DFT results

Task: estimate the Stillinger-Weber (force field) result for Hg4Te3Se (P-43m, no. 215).
Answer: volume 32.2 Å^3/atom

Task: estimate the r2SCAN meta-GGA result for SbPbS2 (P63/mmc).
Answer: crystal density 5.965 g/cc, mean nearest-neighbour distance 2.765 Å, a-axis lattice constant 3.735 Å, lattice constant c 18.12 Å and average distance from the Sb site to its 6 nearest neighbors 2.740 Å

Q: What does DFT (PBEsol) give for GaAl4Sb5 (Imm2, no. 44) (under biaxial strain of -2.25% in the (010) plane)?
A: The volume is 28.3 Å^3/atom.

Q: What does DFT (PBE) give for TlInSSe (P4/mmm) (at 1 GPa)?
A: The volume is 24.9 Å^3/atom.

Task: estimate the DFT (PBEsol) result for wolframite-type ScTaO4 (P2/c) (-3% biaxial strain in the (001) plane).
Answer: longest Sc bond length in the first coordination shell 2.107 Å and out-of-plane strain ε⊥ for the (001) orientation 2.526 %

Task: estimate the DFT (PBEsol) result for α-Hf.
Answer: crystal density 13.70 g/cc, mean nearest-neighbour distance 3.095 Å, a-axis lattice constant 3.162 Å, lattice constant c 4.998 Å and average distance from the Hf site to its 12 nearest neighbors 3.128 Å
Experimentally, it has a density of 13.1 g/cm³ (hcp, 293 K) and a = 3.195, c = 5.051 Å (α).

Task: estimate the PBE0@PBE result for Al2TaSbO8 (Cm).
Answer: computed Eg^dir 5.682 eV

Task: estimate the DFT-LDA result for SnPbO2 (Cmc21, no. 36).
Answer: volume 17.0 Å^3/atom

Task: estimate the PBE+D3(BJ) result for TaReS2Se2 (P3m1).
Answer: magnetic moment per atom 0.04 μ_B/atom

Task: estimate the DFT (PBE) result for AlGa2N3 (P-3m1, no. 164) (in the AlSc2N3 lattice).
Answer: computed Eg^dir 1.527 eV
Measurements on AlGa2N3 (alloy, P63mc) find a band gap of 4.09 eV (film, photoluminescence peak).

Task: estimate the MACE-MPA-0 (machine-learned potential) result for Tl2ClI (P4/mmm, no. 123).
Answer: VRH shear modulus G 6.44 GPa, isotropic Young's modulus in the Voigt–Reuss–Hill (VRH) scheme 16.90 GPa, second-order elastic constant C11 23.38 GPa, second-order elastic constant C12 16.07 GPa, second-order elastic constant C13 5.26 GPa and second-order elastic constant C33 34.06 GPa

Task: estimate the r2SCAN meta-GGA result for Pb2Cd3S4Se (Imm2, no. 44) (under biaxial strain of -0.75% in the (001) plane).
Answer: computed Eg^dir 1.488 eV

Task: estimate the DFT (PBE) result for Pd3Ag3Sn2 (Pmm2) (remark: doubtful: it includes the strain energy of another functional's geometry).
Answer: ΔEf -0.22 eV atom⁻¹

Task: estimate the GW (G₀W₀@PBE) result for SiCO4 (Cmmm, no. 65) (external pressure of 2 GPa).
Answer: computed bandgap 3.74 eV

Task: estimate the GLLB-SC result for NaNCO (R3m, no. 160).
Answer: computed bandgap 8.23 eV

Task: estimate the RPBE result for LuAlSe3 (C2/m).
Answer: hole effective mass mh* harmonically averaged over directions 0.372 m_0

Task: estimate the r2SCAN meta-GGA result for bcc Fe (Im-3m, no. 229) (+3% (001) biaxial strain, out-of-plane dimension fixed).
Answer: DOS near EF (about ±0.2 eV) 0.782 states/eV per atom, ⟨vF⟩ 4.326 10⁵ m/s, spin polarization near the Fermi level -68.06 % and maximum spin magnetic moment on a single atom 2.723 μ_B
Measurements on unstrained Fe (Im-3m) find an ordered moment of 2.18 μB (for Fe, spin moment, 3d plus 4s, neutron diffraction).

Q: What does MACE-MPA-0 (machine-learned potential) give for NiPd (P-6m2, no. 187)?
A: The bulk modulus K is 168 GPa.

Task: estimate the DFT-LDA result for Ge2Sc2Te5 (P-3m1, no. 164) (uniaxial strain ε = +3% along [1-100]).
Answer: hole effective mass mh* harmonically averaged over directions 0.631 m_0, E_strain 5.629 meV atom⁻¹ and uniaxial normal stress (compression negative) 2.201 GPa

Q: What does GW (G₀W₀@PBE) give for 2H-SiGe?
A: The computed Eg^dir is 0.977 eV.

Task: estimate the r2SCAN meta-GGA result for NaNbOH3 (P-1, no. 2) (remark: doubtful: it includes the strain energy of another functional's geometry).
Answer: ΔEf -0.69 eV atom⁻¹

Task: estimate the rVV10 result for GeSe2 (P-3m1, no. 164).
Answer: bulk modulus K 36 GPa

Task: estimate the DFT (PBEsol) result for LiRuN (P63mc) (remark: doubtful).
Answer: ε(0) 28.9

Task: estimate the DFT (PBEsol) result for Cd4SSeTe2 (Pm, no. 6) (under biaxial strain of -1.5% in the (001) plane).
Answer: volume 29.7 Å^3/atom